DFT results

## KMgAs in P6_3mc, #186
HSE06@PBE results
calculated lowest direct bandgap: 0.977 eV

## Li2TaNbO6 in R-3, #148, ε_biax = +3% in the (0001) plane
HSE06@PBE results
calculated lowest direct bandgap: 4.650 eV

## Tl4PbI6 in Pbam
HSE03 results
calculated lowest direct bandgap: 2.625 eV
observed: optical gap = 2.35 eV (at room temperature, from the optical absorption edge, on a crystal)

## Mn2CoAu in P4/mmm, #123
PBEsol results
remark: not the ground state
electronic density of states near the Fermi level (within about 0.2 eV): 0.503 states/eV per atom
mean Fermi velocity ⟨v_F⟩: 4.581 10⁵ m/s
spin polarisation of the electronic states near the Fermi level: -17.69 %
highest spin moment of any atom: 3.371 Bohr magnetons

## LiInO2 in P4/mmm
PBE results
mean atomic volume: 10.6 Å^3/atom

## In2BP2As in Imm2
SCAN results
calculated lowest direct bandgap: 0.996 eV

## molybdenum diselenide, atomically thin sheet
LDA results
E_vac − E_CBM: 4.01 eV

## V2NbN3 in P-3m1, #164
SevenNet-l3i5 (machine-learned potential) results
formation energy: -0.97 eV atom⁻¹

## Ta2WSi3C6 in P3m1, #156
PET-OMAD-S (machine-learned potential) results
G_VRH: 81.50 GPa
isotropic Young's modulus in the Voigt–Reuss–Hill (VRH) scheme: 216.9 GPa
elastic stiffness constant C11: 354.2 GPa
elastic stiffness constant C12: 121.2 GPa
elastic stiffness constant C13: 148.8 GPa
elastic stiffness constant C33: 380.3 GPa

## MnAlF5 in Cmcm, #63, ferromagnetic (001) sheets with alternating magnetization
LDA results
net magnetization: 0.00 μB/atom

## SnGeSi6 in R3m, #160
r²SCAN results
elastic stiffness constant C33: 177.2 GPa
elastic stiffness constant C44: 53.80 GPa
ν (Hill average): 0.218
empirical Vickers hardness estimate: 8.878 GPa
longitudinal wave velocity of the polycrystalline aggregate: 6.925 km s⁻¹
aggregate shear-wave velocity V_S: 4.161 km s⁻¹

## RbLiMgF4 in P4/mmm, #123, at p = 4 GPa
PBEsol results
remark: doubtful
reciprocal of the direction-averaged inverse hole effective mass: 3.323 m_e

## Ta2Mo3Co3 in Amm2, #38, at p = 9 GPa
PBEsol results
mean atomic volume: 13.6 Å^3/atom

## BaAl2HfO6 in R32, #155, at p = 4.5 GPa
PBE results
electron effective mass: 0.54 m_e

## 4H-germanium, ε_biax = -1.5% in the (0001) plane
PBE results
mean atomic volume: 23.4 Å^3/atom
observed: unstrained Ge (Fd-3m): volume = 22.64 Å³/atom (298 K, diffraction)

## AuGa3 in Amm2, #38, ε_biax = +3% in the (001) plane
PBE results
electronic density of states near the Fermi level (within about 0.2 eV): 0.368 states/eV per atom

## Ge7Sn in P3m1
GFN1-xTB (tight binding) results
lowest Γ-point phonon frequency excluding acoustic modes (imaginary reported as negative): 32.08 1/cm

## Mn6GaBi in P-6m2, #187
PBE results
electronic density of states near the Fermi level (within about 0.2 eV): 0.904 states/eV per atom
spin polarisation of the electronic states near the Fermi level: -3.02 %
highest spin moment of any atom: 1.922 Bohr magnetons

## WGeSi in I4mm, -1.5% biaxial strain in the (001) plane
SCAN results
electronic density of states near the Fermi level (within about 0.2 eV): 0.119 states/eV per atom

## CdMgTe2 in P3m1, -1.6% biaxial strain in the (0001) plane
PBEsol results
mean atomic volume: 33.2 Å^3/atom

## CaAl2Si2-type BaCd2As2
RPBE+D3 results
remark: doubtful: it includes the strain energy of another functional's geometry
formation energy: -0.62 eV atom⁻¹

## La2BAlO6 in P4/mmm, #123
PET-OMat-S (machine-learned potential) results
elastic stiffness constant C44: 158.6 GPa

## SrHg in Cmcm, #63
MACE-MPA-0 (machine-learned potential) results
mean atomic volume: 34.6 Å^3/atom
observed: SrHg (Pm-3m): volume = 30.93 Å³/atom (diffraction)

## YNi2Si2 in I4/mmm, #139
vdW-DF2 results
remark: doubtful: it includes the strain energy of another functional's geometry
formation energy: -0.61 eV atom⁻¹